Simulation summary

Q: What does HSE06 give for CaSiN2 (P212121)?
A: The computed band gap is 5.36 eV.
Measurements on CaSiN2 (orthorhombic, Pbca) find an optical gap of 4.16 eV (powder, diffuse reflection spectrum).

Q: What does HSE06 give for triclinic lithium silver telluride (LiAgTe6) (P1, triclinic)?
A: The computed minimum direct band gap is 0.57 eV.

Task: estimate the r2SCAN result for monoclinic ruthenium vanadium oxide (RuVO4) (P21/c, monoclinic).
Answer: bulk modulus 223 GPa

Q: What does r2SCAN give for triclinic copper zinc indium sulfide (CuZn3InS5) (P1, triclinic)?
A: The density is 4.39 g cm⁻³, the energy relative to competing phases is 11 meV per atom and the E_coh is 3.38 eV atom⁻¹.

Q: What does r2SCAN give for Cu5HgSn2Te4Se4 (P-42m)?
A: The bulk modulus is 57 GPa.

Q: What does PBEsol give for tetragonal InSb2O6 (P42/mnm, tetragonal)?
A: The magnetic moment per atom is 0.00 μB/atom.

Task: estimate the phonons alone in r2SCAN, at 300 K result for cubic CaZn intermetallic (Pm-3m, cubic) (spin-orbit: if heavy).
Answer: intrinsic (phonon-limited) resistivity ρ_e-ph at T = 300 K (r²SCAN plus SOC correction, if any) 14.15 micro-ohm cm and conduction-electron mean free path at 300 K calculated with r2SCAN plus any correction for spin-orbit interaction 7.5 nm

Q: What does r2SCAN+rVV10 give for cubic Li7MgCu4Ge3Si (P-43m, cubic)?
A: The ΔR between polarizations at 633 nm is 0 points and the redness minus yellowness (a* − b*) is 76.

Task: estimate the r2SCAN+U result for Bi2FeInO6 (R3).
Answer: magnetic moment per atom 0.00 μB/atom

Task: estimate the r2SCAN+rVV10 result for monoclinic zirconium titanate (P2/c, monoclinic).
Answer: bulk modulus 220 GPa
When ZrTiO4 (columbite-type (alpha-PbO2), disordered cations, Pbcn) is measured, the bulk modulus is 144 GPa (ceramic, 300 K, high-pressure x-ray diffraction).

Q: What does r2SCAN give for cubic magnesium zinc selenide (MgZn3Se4) (P-43m, cubic)?
A: The density is 4.71 g cm⁻³, the energy relative to competing phases is 14 meV per atom and the E_coh is 3.02 eV atom⁻¹.

Task: estimate the vdW-DF-cx result for Li3BC2 (C2/m).
Answer: volume per atom 9.6 Å³/atom

Task: estimate the r2SCAN, at 300 K with vibrations result for orthorhombic tantalum nickel germanide (TaNiGe) (Pnma, orthorhombic).
Answer: r2SCAN volume at 300 K including vibrational effects 14.10 Å³/atom

Task: estimate the r2SCAN+U result for MoF3 (R-3c) (temperature: 300).
Answer: r2SCAN+U BTE 4ph share of heat-carrying phonon scattering at T = 300 K 11.3 % and r2SCAN+U BTE phonon MFP at 50% thermal conductivity accumulation at 300 K 24.6 nm

Q: What does r2SCAN give for YScZrB6 (P6mm)?
A: The magnetic moment per atom is 0.00 μB/atom.

Task: estimate the r2SCAN+rVV10 result for TiO(SeO3) (Pc).
Answer: elastic shear modulus 34 GPa and elastic modulus 83 GPa